Computed values

crystal; symmetry; system; experimental value; functional; remark; result
Sn2Si3Ge5; #160; +1.5% shear strain between [0001] and [1-100]; -; r²SCAN+rVV10; -; "strain energy per atom 0.718 meV atom⁻¹; shear stress τ 0.641 GPa"
In2AlGaS4; #8; +1% biaxial strain in the (010) plane; -; r²SCAN+SOC; -; "strain energy per atom 1.125 meV atom⁻¹; average of the two in-plane principal stresses (tension taken as positive) 0.736 GPa"
potassium cyanide; #59; +6.75% shear strain between [001] and [100]; -; r²SCAN+D3(BJ); -; "strain energy per atom 1.339 meV atom⁻¹; shear stress τ 0.348 GPa"
Sr8Co3Ru; #221; -; -; DFT-HSE06; -; "DOS near EF (about ±0.4 eV) 0.480 states/eV per atom; degree of spin polarisation around EF -3.15 %; largest local magnetic moment (spin contribution) 2.101 Bohr magnetons"
Cu4TeSe5; #87; -; -; DFT-HSE06; -; ΔEf 0.0 eV per atom
barium tetrafluorostannate; #123; -; -; DFT-PBEsol; -; ΘD (elastic) 270.4 K
B5P4Sb; Imm2; -; -; PET-OMAD-S (machine-learned potential); -; "G_Hill 113.5 GPa; Hill-averaged Young's modulus 270.9 GPa; Poisson's ratio (Voigt–Reuss–Hill average) 0.193; Vickers hardness (empirical model) 17.14 GPa; polycrystalline longitudinal sound velocity 8.690 km s⁻¹; polycrystalline transverse sound velocity 5.360 km s⁻¹"
ScMnAsO; #129; -0.5% biaxial strain in the (001) plane; -; CHGNet 0.3.0 (machine-learned potential); without LO-TO splitting; ω_max(Γ) 500 cm^-1
hexagonal BaBr2; P-62m; +1.5% uniaxial strain along [1-100]; unstrained BaBr2 (Pnma): volume 33.90 Å³/atom (diffraction); DFT (LDA); -; V/N 32 Å³ per atom
barium indate; #123; -; Ba2In2O5 (Ima2): optical gap 2.94 eV (at an unstated temperature, by diffuse reflectance spectroscopy, on a polycrystal); LC-ωPBE+SOC; -; calculated bandgap energy 6.5 eV
Cu2ZnSiSe2Te2; #5; -; -; DFT-HSE06; doubtful: it includes the strain energy of another functional's geometry; ΔEf -0.4 eV per atom
RbKIn2PbSn; #44; -; -; MS-PBEl; -; excess enthalpy over a mechanical mixture of P4mm Rb2In2PbSn and P4mm K2In2PbSn 1.267 meV atom⁻¹